According to LAK, KH2PO3S (Cm) (+1% biaxial strain in the (001) plane) has a calculated bandgap of 5.2 eV. According to r²SCAN, Ni3Sn4 (No. 12) has a unit cell dimension a of 12.19 angstrom, a length of lattice vector b of 4.060 angstrom, a c-axis length of 5.206 angstrom, a calculated density of 8.691 g/cc, an average nearest-neighbor distance ⟨dNN⟩ of 2.586 angstrom and a conventional-cell β of 105.1 °. Experiment gives Ni3Sn4 (C2/m) a = 12.214, b = 4.06, c = 5.219 Å (diffraction, on the paper's own axes) and a density of 8.65 g/cm³ (298 K). At the WC level, Sr4CuAuAs2 (No. 107) (remark: doubtful: it includes the strain energy of another functional's geometry) shows a formation enthalpy of -0.7 eV atom⁻¹. According to LAK, V4Co5Bi5 (No. 82) has a calculated smallest valence-to-conduction band gap at the same k-point of 1.133 eV. At the PBEsol+SOC level, MnIr2Sn (No. 225) (in the MnIr2Ga lattice) shows a net spin moment of 1.2 μB per atom. At the TM level, Hg2BeSeTe2 (No. 156) shows a cell volume per atom of 28 Å³/atom. According to r²SCAN, Ca2SnN2 (C2/m) has a formation enthalpy of -0.7 eV atom⁻¹. At the GAM level, SrCaCoMoO6 (No. 85) (remark: doubtful: it includes the strain energy of another functional's geometry) shows a formation enthalpy of -1.8 eV atom⁻¹. At the MACE-MPA-0 (machine-learned potential) level, Ti5Co6Cu (No. 71) (+3% [001] uniaxial strain) shows an elastic strain energy of 5.067 meV atom⁻¹ and a uniaxial stress (+ tensile, − compressive) of 4.395 GPa. At the r²SCAN level, V4Ni3 (P6/mmm) shows a cell volume per atom of 12 Å³/atom. According to HSEsol, BiVCl6 (No. 148) (-1% [0001] uniaxial strain) has a maximum spin magnetic moment on a single atom of 1.876 Bohr magnetons. According to GAM, ordered Ga0.25Sc0.75N (No. 44) has a reciprocal of the direction-averaged inverse hole effective mass of 0.387 m_e.